Calculated properties

Within HSEsol, MgAgZn₂Te₄ (space group No. 40) is found to have an electronic density of states near the Fermi level (within about 0.4 eV) of 0.323 states/eV per atom. Within rVV10, C₈H₉NOS (space group No. 2) (at p = 1.5 GPa) is found to have a V/N of 8.9 Å3/atom. Experiment gives C8H9NOS (P-1) at ambient pressure a volume of 10.35 Å³/atom (223 K, diffraction). Within PBEsol+D3(BJ), CH₆BF₄N₃ (space group No. 160) (at p = 3 GPa) (remark: without LO-TO splitting) is found to have a highest optical phonon frequency at Γ of 3472 cm-1. Within MGGAC, BaPt₂P (space group No. 141) ((110)-plane biaxial strain: +1.5%) is found to have an electronic density of states near the Fermi level (within about 0.2 eV) of 0.259 states/eV per atom. Within MACE-MPA-0 (machine-learned potential), ordered CuBSTe₀.₅Se₀.₅ (space group No. 5) is found to have a V/N of 17.0 Å3/atom. Within PBEsol, ordered Ba₀.₅Ca₀.₅Ta₀.₅Nb₀.₅O₃ (space group No. 216) (at the lattice parameters of BaSrTaNbO₆) is found to have an electronic density of states near the Fermi level (within about 0.2 eV) of 0.259 states/eV per atom. Within r2SCAN, Fr₃Cs₂AgSbP (space group No. 160) is found to have an electron effective mass m* of 0.18 m_e. Within HSE06+BSE, RbBrI₆ (space group No. 166) is found to have a lowest direct exciton binding energy of 0.695 eV, an optical gap (lowest bright exciton) of 1.591 eV and a photon energy at which the absorption coefficient reaches 10 μm⁻¹ of 1.621 eV. LaBiO4 (space group C2/c) (-0.5% uniaxial strain along [010]) was studied in PBEsol, where its V/N equals 14.6 Å3/atom. Within PBEsol, Ga6AlN3As4 (space group Imm2) is found to have a V/N of 17.2 Å3/atom. Within r²SCAN+D3(BJ), C₆Cl₄S₄ (space group No. 14) ([001] axis strained by +2.4%, remaining dimensions unchanged) is found to have an average nearest-neighbor distance ⟨dNN⟩ of 1.562 Å, a shortest S–X distance (X in the first shell) of 1.745 Å and a longest S–neighbour distance in the first coordination sphere of 1.759 Å. Within HSE06, PtN₂ (space group No. 205) ((111)-plane biaxial strain: -0.5%) is found to have a calculated minimum direct band gap of 2.922 eV, a direction-averaged hole mass mh (harmonic mean) of 0.290 m_e, an E_strain of 0.878 meV/atom and a mean in-plane stress σ∥ (positive = tensile) of -3.098 GPa. XeF₂ (space group No. 139) (at p = 4 GPa) was studied in HSE06+D3, where its relative volume change equals -20.39 %. Within r2SCAN, CrHfF₆ (space group No. 139) (at p = 3 GPa) is found to have a net magnetization of 0.50 μ_B/atom. BiTaO₄ (space group No. 115) was studied in PBEsol, where its enthalpy of formation equals -2.07 eV per atom. HgSnS2 (space group Amm2) was studied in HSE06, where its calculated electronic band gap equals 0.00 eV. Fe₂PtAu₃Ir₂ (space group No. 47) was studied in PBEsol, where its longest Au–neighbour distance in the first coordination sphere equals 2.787 Å. Within rSCAN, TaPd₇ (space group No. 225) is found to have an electronic density of states near the Fermi level (within about 0.2 eV) of 0.720 states/eV per atom. Within r2SCAN, ordered In₀.₂₅Al₀.₇₅Sb₀.₆₂₅As₀.₃₇₅ (space group No. 156) ((0001)-plane biaxial strain: -1.5%) is found to have an ε⊥ (normal to the (0001) plane) of 0.693 %. SbIn₃S₄Te₂ (space group No. 8) (+1.6% [001] uniaxial strain) was studied in r2SCAN, where its calculated electronic band gap equals 1.79 eV. C14H12N2S4 (space group P-1) (at 2 GPa) was studied in rVV10, where its lowest Γ-point phonon frequency excluding acoustic modes (imaginary reported as negative) equals 66.07 cm-1. PbSnTe2 (space group P-1) was studied in r²SCAN+rVV10, where its calculated electronic band gap equals 0.37 eV. NaMnAs (space group No. 129) (at p = 4.5 GPa) was studied in HSE06 (remark: doubtful: it relaxed to a cell whose proportions differ from the given one's by over 8%), where its net magnetization equals 1.64 μ_B/atom. Pb₂CdSnTe₄ (space group No. 74) (Imma chemical order, 62% hetero-pairs) was studied in PBEsol, where its configurational energy (Cmmm ordering taken as zero) equals -12.21 meV/atom.